Calculated properties

rhombohedral Sr2CuO2I in R-3m, no. 166 ((0001) in-plane biaxial strain of -2.4%) was studied in WC, where its strain energy equals 8.950 meV atom⁻¹ and its average in-plane stress (tensile positive) equals -2.624 GPa. Within r²SCAN, monoclinic Li2YAsO4 in P2/m, no. 10 is found to have a hole effective mass (harmonic mean over directions) of 0.704 m0 and a median of the energy distribution of optical transitions of 6.634 eV. Within r²SCAN, rhombohedral Rb2K2ZnP2 in R-3m, no. 166 is found to have an average electron effective mass of 0.29 m0. Within HSE, tetragonal Ca5Au4In in P4/mmm, no. 123 is found to have a calculated bandgap energy of 0.00 eV. tetragonal Cd3MnS3Se in P4/mmm, no. 123 was studied in HSE (remark: not the ground state; doubtful: it includes the strain energy of another functional's geometry), where its ΔHf equals -0.70 eV per atom. trigonal AgCo4Ni3 in P3m1, no. 156 ((0001) in-plane biaxial strain of -2.25%) was studied in EAM (force field), where its strain energy equals 12.21 meV atom⁻¹ and its average in-plane stress (tensile positive) equals -7.764 GPa. tetragonal Sn4ZnSe5 in I4, no. 79 was studied in HSE, where its calculated bandgap energy equals 0.77 eV. Within SCAN+rVV10, tetragonal Sc2Co9Ga in P4/mmm, no. 123 is found to have a calculated bandgap energy of 0.00 eV. Within r²SCAN, monoclinic HfTaNb4B8 in C2/m, no. 12 ((001) in-plane biaxial strain of +0.75%) is found to have a density of states N(E) averaged over approximately EF ± 0.4 eV of 0.241 states/eV per atom, a strain energy of 2.441 meV atom⁻¹ and an average in-plane stress (tensile positive) of 4.939 GPa. Within r²SCAN, monoclinic Mo4Rh8Co3Ni in Cm, no. 8 is found to have a density of states N(E) averaged over approximately EF ± 0.4 eV of 0.705 states/eV per atom, a spin polarization near the Fermi level of -1.44 % and a max. atomic spin moment ms of 1.670 Bohr magnetons. monoclinic Ag2SbInTe4 in C2, no. 5 was studied in HLE16 (remark: doubtful), where its average electron effective mass equals 0.60 m0. Within GGA-PBEsol, rhombohedral Ru3Ir2Cu2 in R-3m, no. 166 is found to have a ΔHf of 0.14 eV per atom. Within HSE06+D3, monoclinic CBr4 (carbon tetrabromide) in C2/c, no. 15 (under an applied pressure of 8 GPa) is found to have a calculated min. direct gap of 3.844 eV and a hole effective mass (harmonic mean over directions) of 1.826 m0. rhombohedral Au3TeSe3Br in R3m, no. 160 was studied in ωB97X, where its calculated bandgap energy equals 5.51 eV. cubic FeNi3S4 in P-43m, no. 215 (+3% biaxial strain parallel to (001), zero out-of-plane strain) was studied in GGA-PBEsol, where its total magnetic moment per atom equals 0.09 μB per atom. orthorhombic HfZrNi2Au in Cmmm, no. 65 ((001) in-plane biaxial strain of -1%) was studied in r²SCAN, where its average volume per atom equals 15.8 Å³ per atom. Within AM05, cubic MnPt2Ga in Fm-3m, no. 225 is found to have a density of states N(E) averaged over approximately EF ± 0.2 eV of 0.515 states/eV per atom, an average Fermi velocity of 6.260 10⁵ m/s, a spin polarization near the Fermi level of -18.17 % and a max. atomic spin moment ms of 3.737 Bohr magnetons. Within GGA-PBEsol, cubic Laves phase NbCo2 (uniaxial strain ε = +1.5% along [001]) is found to have a calculated bandgap energy of 0.00 eV. Experiment gives unstrained NbCo2 (MgCu2 type, Fd-3m) a band gap of 0 eV (a metal, no gap). cubic CoNiAs in F-43m, no. 216 was studied in HSEsol (remark: doubtful: a missing or small moment may come from starting with too little spin, or none), where its density of states N(E) averaged over approximately EF ± 0.2 eV equals 0.376 states/eV per atom. Within PBEsol+DMFT, cubic Mo4CoGaS8 in F-43m, no. 216 is found to have a maximum dynamically screened moment of a d shell in the paramagnetic state of 0.799 Bohr magnetons, a largest unscreened (instantaneous) d-shell local moment of 1.705 Bohr magnetons and a mass enhancement factor of 1.555. Within BLYP, cubic LiHfPd2 in Fm-3m, no. 225 is found to have a density of states N(E) averaged over approximately EF ± 0.2 eV of 0.620 states/eV per atom, an average Fermi velocity of 5.609 10⁵ m/s, a polycrystalline shear modulus in the Voigt-Reuss-Hill approximation of 17.85 GPa, a VRH-averaged elastic modulus E of 50.83 GPa, a C11 of 133.1 GPa and a C12 of 99.81 GPa. Hg2Be4SeTe5 in P3m1 was studied in WC, where its average volume per atom equals 25.1 Å³ per atom. Within mTASK, rhombohedral Al7Sb5As2 in R3m, no. 160 is found to have a hole effective mass (harmonic mean over directions) of 0.306 m0. Within HSE06+D3, monoclinic C4Cl6Ge2O4Ru in P21/c, no. 14 (under an applied pressure of 2 GPa) is found to have an a of 8.063 Å, a lattice parameter b of 9.698 Å, a lattice constant c of 11.16 Å, a mass density of 2.828 g/cm3, a mean nearest-neighbour (NN) spacing of 1.661 Å and a shortest O nearest-neighbour distance of 1.130 Å. Experiment gives C4Cl6Ge2O4Ru (P21/c) b = 10.025 Å (X-ray diffraction, on the paper's own axes). RuSe4 in C2/m was studied in GGA-PBEsol, where its average volume per atom equals 20.5 Å³ per atom. Within GFN1-xTB (tight binding), rhombohedral In5N4P in R3m, no. 160 (uniaxial strain ε = +2% along [11-20]) is found to have a strain energy of 1.700 meV atom⁻¹ and a uniaxial normal stress (compression negative) of 1.466 GPa. Within GGA-PBEsol, Mg2Hg2ZnSe5 in Imm2 (on the lattice of Mg2Cd2ZnSe5) is found to have a mean nearest-neighbour (NN) spacing of 2.544 Å and a mean distance d_avg of the 4 nearest atoms from the Hg site of 2.641 Å. orthorhombic Cd2Hg2SeTe3 in Ima2, no. 46 was studied in Stillinger-Weber (force field), where its polycrystalline shear modulus in the Voigt-Reuss-Hill approximation equals 18.18 GPa, its VRH-averaged elastic modulus E equals 48.01 GPa, its maximum phonon frequency at Γ (simulation cell) equals 215.2 cm⁻¹, its energy difference ΔE with respect to the Amm2 ordered configuration equals 9.774 meV atom⁻¹, its νH equals 0.320 and its polycrystalline longitudinal elastic wave velocity vl equals 3.139 km s⁻¹. cubic Sc6MgZnO2 in Fm-3m, no. 225 was studied in r²SCAN+D3(BJ), where its density of states N(E) averaged over approximately EF ± 0.2 eV equals 0.471 states/eV per atom. Within TASK, BiAsSe3 in P21/m is found to have a hole effective mass (harmonic mean over directions) of 0.435 m0. cubic HfSiO4 (hafnium silicate) in F-43m, no. 216 (uniaxial strain ε = +1.2% along [110]) was studied in r²SCAN, where its mass density equals 3.256 g/cm3, its mean nearest-neighbour (NN) spacing equals 1.671 Å, its shortest Hf nearest-neighbour distance equals 1.929 Å, its longest Hf bond length in the first coordination shell equals 1.936 Å and its ⟨ε⊥⟩ equals -0.487 %. Measurements on unstrained HfSiO4 (hafnon, I41/amd) find a density of 6.97 g/cm³ (calculated from X-ray cell, synthetic). Within r²SCAN+SOC, orthorhombic Fe2Ni in Immm, no. 71 is found to have a density of states N(E) averaged over approximately EF ± 0.2 eV of 0.665 states/eV per atom, a max. atomic spin moment ms of 2.828 Bohr magnetons and a magnitude of the largest atomic orbital magnetic moment of 0.040 Bohr magnetons.